Calculated properties

PET-OMat-S (machine-learned potential) gives RuRh4Ti5 in P4/mmm a mean atomic volume of 15 A^3/atom.
LDA predicts that LaNiSb in P63/mmc has a mean atomic volume of 22 A^3/atom.
PET-OMat-S+D3(BJ) (machine-learned potential) predicts that Al$_{6}$As$_{5}$N in P31m has a mean atomic volume of 20 A^3/atom.
r²SCAN+D3(BJ) predicts that CdZn$_{3}$GeO$_{6}$ in R3m has a mean atomic volume of 12 A^3/atom.
HSE06 predicts that Mo$_{3}$Co in Pm-3n (remark: doubtful) has a mean atomic volume of 15 A^3/atom.
LDA gives BiAsTe in C2/m (at 1 GPa) a mean atomic volume of 29 A^3/atom.
LDA predicts that Cu4TiTe4 in I-42m has a mean atomic volume of 23 A^3/atom.
LDA gives iodine trifluoride (IF$_{3}$) in Cmc2$_{1}$ (at 2 GPa) a mean atomic volume of 15 A^3/atom.
r²SCAN-L predicts that 1T-palladium diselenide has a mean atomic volume of 21 A^3/atom. In experiments on PdSe2 (Pbca), the volume is 21.20 Å³/atom (diffraction).
r2SCAN gives SrSc$_{2}$HfO$_{6}$ in R-3 a mean atomic volume of 15 A^3/atom.
r2SCAN predicts that chalcostibite copper antimony disulfide in Pnma (ε$_{biax}$ = -1.2% in the (100) plane) has a mean atomic volume of 21 A^3/atom. Measurements on unstrained CuSbS2 (Pnma) find a volume of 20.70 Å³/atom (diffraction).
r2SCAN predicts that Si in C2/m (at 2 GPa) has a mean atomic volume of 20 A^3/atom. In the lab, Si (Fd-3m) at ambient pressure shows a volume of 20.02 Å³/atom (298 K, diffraction).